Crystal	Symmetry	System	experiment	Method	Remark	Result
KH4ClF4	C2	gap: G0W0, wavelength: 157, thickness: 500	-	G₀W₀@r²SCAN	-	theoretical band gap by G0W0 to which the spectrum is moved 10.44 eV
MgHfF6	R-3	-	-	DFT (r2SCAN)	without LO-TO splitting	highest zone-center phonon 660 cm-1
beta-TlInS₂	-	-	smallest direct gap 2.58 eV (layered, 10 K, absorption and reflection spectroscopy), band gap 2.23 eV (monoclinic layered, 300 K, optical measurements)	hybrid DFT (HSE06)	-	theoretical least direct gap 2.15 eV; theoretical band gap with spin-orbit coupling 2.05 eV
TiNiBe₄ intermetallic	#216	-	-	DFT (r2SCAN)	-	magnetic moment 0.33 μB/atom
zirconium nickel ruthenium phosphide (Zr₃Ni₁₆Ru₄P₆)	#8	-	-	DFT (PBEsol)	-	volume 12.2 Å³/atom
Cd2GeSe4	I-4	-	-	r²SCAN+rVV10	-	theoretical least direct gap 1.42 eV
Zn2Ge3P4	I41/amd	-	-	DFT (r2SCAN)	-	volume 20.3 Å³/atom
PtAuGa4	P4/mmm	-	-	r²SCAN, from the optical spectrum	-	plasma energy of the free electrons 7.71 eV
Tb₄CdO₄Cl₆	#164	temperature: 300, mass of: Cd, mass: 24.3	-	Boltzmann equation in r²SCAN+rVV10, with Cd's mass set to 24.3	-	share of the lattice thermal conductivity that is tunnelling between modes at 300 K by the Boltzmann equation in r2SCAN, with one element's mass changed 1 %; share of the heat-carrying phonons' scattering that is by four-phonon collisions at 300 K by the Boltzmann equation in r2SCAN, with one element's mass changed 6 %; free path beyond which half of the heat is carried at 300 K by the Boltzmann equation in r2SCAN, with one element's mass changed 36.7 nm
sodium palladium arsenide (Na₇Pd₄As)	#123	-	-	DFT (r2SCAN)	-	width of the hyperbolic range of photon energy 0.00 eV; chroma C* 7; lightness L* 83; redness a* 3; yellowness b* 6; least plasma energy over polarisations 3.73 eV
MnS	P63/mmc	-	-	hybrid DFT (HSE06)	-	theoretical least direct gap 2.89 eV
K₂SeF₆	#164	-	-	hybrid DFT (HSE06)	-	theoretical least direct gap 5.74 eV